Calculated properties

Crystal & Space group & Case & Theory & Remark & Volume [Å³ per atom] & measured \\
\hline
Ga$_2$Ti$_2$Fe & P4/mbm & -3% isotropic strain within the (001) plane & DFT (PBEsol) & - & 14.1 & - \\
In3GaAs4 & I4/mmm & -0.8% biaxial strain in the (001) plane & DFT (r2SCAN) & - & 21.8 & - \\
CS$_2$ & Pbcn & at 1.5 GPa & rVV10 & - & 22.4 & - \\
TaTiIr10 & Pmmm & +2% biaxial strain in the (001) plane & DFT (r2SCAN) & - & 14.9 & - \\
Sn$_3$Hg$_3$Se$_4$Te$_2$ & C2/m & - & DFT (PBEsol) & - & 26.0 & - \\
Pd2CuGa & P4/mmm & -1.6% biaxial strain in the (001) plane & PET-OMat-S (machine-learned potential) & - & 14.0 & - \\
Ga$_2$CuIr$_2$CrHf$_2$ & P$\bar{4}$m2 & - & DFT (PBEsol) & - & 15.0 & - \\
TlSe-type InTlTe$_2$ & - & -3% isotropic strain within the (100) plane & DFT (r2SCAN) & - & 33.0 & unstrained InTlTe2 (I4/mcm): volume 32.28 Å³/atom (diffraction) \\
PtLa$_2$ & R$\bar{3}$m & - & DFT (r2SCAN) & doubtful: it relaxed to a cell whose proportions differ from the given one's by over 8% & 33.7 & - \\
PdCo$_2$GeSi$_2$ & P4/mmm & - & DFT (r2SCAN) & - & 12.3 & - \\
NbTlNa$_2$O$_4$ & I$\bar{4}$2m & -1% isotropic strain within the (110) plane & DFT-LDA & - & 15.4 & - \\
InB5P3As3 & Cm & - & GFN1-xTB (tight binding) & doubtful: it relaxed to a cell whose proportions differ from the given one's by over 8% & 14.8 & - \\
AlGaRh$_2$Fe$_2$Ti$_2$ & P$\bar{4}$m2 & - & HSE03 & - & 13.0 & - \\
MoTi$_2$N$_3$ & Immm & at 3 GPa & DFT (r2SCAN) & - & 9.6 & - \\
chalcopyrite MgSiN$_2$ & - & -1.2% isotropic strain within the (001) plane & DFT (PBEsol) & - & 10.6 & - \\
Cu$_4$La$_4$As$_3$P & Imm2 & at 3 GPa & PET-OMat-S (machine-learned potential) & - & 20.5 & - \\
BiScPb$_2$O$_6$ & Fm$\bar{3}$m & - & LAK & - & 14.7 & - \\
Al$_4$CuAg$_2$ & R3m & - & DFT (PBEsol) & - & 15.4 & - \\
SnHgGePAs & Pm & - & DFT (r2SCAN) & - & 25.2 & - \\
ZrPd5Ga & P4/mmm & - & DFT (r2SCAN) & - & 16.1 & - \\
Bi$_4$SrBaO$_{12}$ & C2/m & - & DFT (r2SCAN) & - & 16.8 & - \\
A15 V3Au & Pm-3n & +0.5% uniaxial strain along [001] & DFT (PBEsol) & - & 13.9 & unstrained V3Au (Pm-3m): volume 15.57 Å³/atom (diffraction) \\
HgAgLa$_2$ & Fm$\bar{3}$m & - & optB86b-vdW & - & 28.0 & - \\
SnMgLi$_2$Te$_4$ & I$\bar{4}$ & - & WC & - & 32.8 & - \\
Ba4Zn2PNAs2 & Pm & -0.5% biaxial strain in the (001) plane & SevenNet-l3i5 (machine-learned potential) & - & 29.8 & - \\
YAlO3 & Pnma & -0.5% biaxial strain in the (001) plane & DFT (r2SCAN) & - & 10.1 & unstrained YAlO3 (P63/mmc): volume 12.34 Å³/atom (diffraction) \\
V$_2$Pd$_3$S$_8$ & P$\bar{3}$m1 & - & PET-OMat-S+D3(BJ) (machine-learned potential) & - & 20.8 & - \\
Fe$_3$CrTa$_4$ & I4/mmm & - & DFT (PBEsol) & - & 13.9 & - \\
Ir$_4$Co$_4$RhAl$_3$ & P2/m & - & PET-OMat-S (machine-learned potential) & - & 13.0 & - \\
CdPb$_2$Br$_6$ & P$\bar{3}$1m & - & rev-vdW-DF2 & - & 33.6 & - \\
Zn$_4$Ru$_2$La$_3$ & C2/m & - & SG4 & - & 21.0 & - \\
SnSi3O8 & Cmmm & - & PET-MAD-S 1.6 (machine-learned potential) & - & 8.8 & - \\